PBE0@PBE predicts that a sheet of Sb2S3 (+1.5% equibiaxial in-plane strain) has a theoretical band gap of 2.34 eV.
GW (G0W0 from PBE) gives berndtite (SnS2) [No. 164] a theoretical band gap of 2.02 eV. As measured, SnS2 (P-3m1) has a band gap of 2.25 eV (2H polytype, hexagonal layered, single crystal, 300 K, FTIR optical absorption).
LAK predicts that FeNi [No. 221] has a theoretical band gap of 0.00 eV.
DFT-PBEsol gives ordered W0.5Mo0.5O3 [No. 103] (under 2.5 GPa pressure) a theoretical band gap of 0.84 eV.
GW (G0W0 from PBEsol) gives AlCl3 [C2/m] a theoretical band gap of 7.83 eV.
DFT-PBEsol predicts that LuTlS2 [No. 166] (remark: doubtful) has a theoretical band gap of 1.08 eV.
HSE06@PBE gives La2SSe2 [No. 187] ((10-10) plane strained biaxially by -2.4%) a theoretical band gap of 1.98 eV.
DFT-PBEsol gives Ni3PtGe2Si2 [No. 6] (uniaxial strain ∥ [010]: -0.5%) a theoretical band gap of 0.00 eV.
DFT-PBEsol predicts that Cr2BiAuO6 [No. 25] has a theoretical band gap of 0.00 eV.
DFT (LDA) predicts that ZnNi2Mn [No. 47] has a theoretical band gap of 0.00 eV.
HSE06@PBE gives YBiO2Te [No. 107] (uniaxial strain ∥ [100]: +2.4%) a theoretical band gap of 1.31 eV.
DFT-PBE predicts that Cu3In2GaO6 [C2/m] (on the lattice of Cu3In2AlO6) has a theoretical band gap of 0.64 eV.
GW (G0W0 from PBE) predicts that zinc-blende AlP [F-43m] (+3.38% shear strain between [110] and [001]) has a theoretical band gap of 2.09 eV. In experiments on unstrained AlP (F-43m), the band gap is 2.45 eV (300 K, indirect absorption edge).
PBE+D3(BJ) predicts that ordered Mg0.5Zn0.5Te [No. 156] ((0001) plane strained biaxially by -0.8%) has a theoretical band gap of 1.42 eV.
GW (G0W0 from LDA) predicts that NbYO4 [No. 65] has a theoretical band gap of 3.75 eV. Measurements on NbYO4 (monoclinic fergusonite, C2/c) find a band gap of 4.55 eV (powder, UV-vis diffuse reflectance).
DFT-PBEsol predicts that Ni2Pt4Ge3 [No. 38] (uniaxial strain ∥ [001]: +1%) has a theoretical band gap of 0.00 eV.
DFT-PBE gives PtTiCa2O6 [No. 12] a theoretical band gap of 1.23 eV.
GW (G0W0 from PBE) gives Sn2K2AsSb [No. 156] (remark: doubtful: the step to a band edge, which was taken from another method's bands, may not hold here) a theoretical band gap of 0.18 eV.
DFT-PBEsol gives cubic double perovskite Pb2ScSbO6 ((001) plane strained biaxially by +3%) a theoretical band gap of 2.27 eV.
DFT-PBEsol predicts that alpha-GaLiO2 has a theoretical band gap of 3.98 eV. In the lab, GaLiO2 (orthorhombic, Pna21) shows a band gap of 5.6 eV.
WC gives Ag [No. 225] a theoretical band gap of 0.00 eV. As measured, it has a band gap of 0 eV (a metal, no gap).
DFT-PBEsol predicts that YSc2GaN4 [C2/m] has a theoretical band gap of 0.47 eV.
HSE06@PBE gives Al6As5Sb [No. 156] a theoretical band gap of 1.22 eV.
PBE0@PBE gives antifluorite Li2Te a theoretical band gap of 3.83 eV.